DFT results

Calculations on In5AsP4 [I-4] with r2SCAN+rVV10 yield a formation energy of -0.35 eV/atom.
Calculations on an inverse perovskite Sc3InN(100) slab with r2SCAN (remark: on the Sc2N side of (100), nearest to Sc) yield a barrier to splitting adsorbed H2O in r2SCAN of 0.15 eV and a transition-state energy for splitting H2O in r2SCAN of -0.65 eV.
With r2SCAN, we obtain for RbKTeO3 [P-3] a density of 3.91 g/cm³, an energy above competing phases of -5 meV/atom and a cohesive energy of 3.69 eV/atom.
Measurements on Y (P63/mmc) find a volume of 33.79 Å³/atom (diffraction). Calculations on hcp yttrium [P6_3/mmc] (spin polarisation off) with r2SCAN yield a volume of 33.5 Å³/atom.
With r2SCAN+rVV10, we obtain for KLa2Se3 [P-3m1] a formation energy of -2.14 eV/atom.
Calculations on a U2Ru2Sn(201) slab [P4/mbm] with r2SCAN yield a work function of 3.58 eV.
With r2SCAN, we obtain for the (10-11) surface of MgB9N [R-3m] a work function of 4.85 eV.
With r2SCAN, we obtain for TaPt12Al3 [P4/mmm] a net magnetic moment of 0.00 μB/atom.
With the study of adsorption in HSE06+D4 (starting from r2SCAN's structures), we obtain for the (10-12) surface of SrAgSb [P63/mmc] (remark: at this coverage) an adsorption energy of S by HSE06+D4 of -0.91 eV and an adsorption energy of O less that of S by HSE06+D4 of 1.141 eV.
Calculations on a Zr2InN(10-10) slab [P6_3/mmc] with the study of adsorption in HSE06+D4 (starting from r2SCAN's structures) yield an adsorption energy of O by HSE06+D4 of -1.93 eV.
Calculations on Li8BiMg48Sc7O64 [I4/mmm] with r2SCAN yield a volume of 9.5 Å³/atom.
With an estimate of Eu²⁺'s light (r2SCAN+U ΔSCF and a learned potential's force constants), we obtain for lanthanum calcium oxyborate (Ca4LaO(BO3)3) [Cm] an estimated Stokes shift of Eu²⁺ of 0.55 eV and an estimated width of Eu²⁺'s emission band at 300 K of 324 meV.
Calculations on HgS2 [Pbca] with HSE06 yield a theoretical band gap of 1.81 eV.
With r2SCAN+rVV10, we obtain for Ba2GeTe2Se2 [P2_1/m] a formation energy of -1.45 eV/atom.
With HSE06, we obtain for Gd8Ga7AlO24 [P-1] a theoretical band gap of 5.89 eV.
Calculations on Mg3ZnSe4 [P-43m] with HSE06 yield a theoretical least direct gap of 3.25 eV.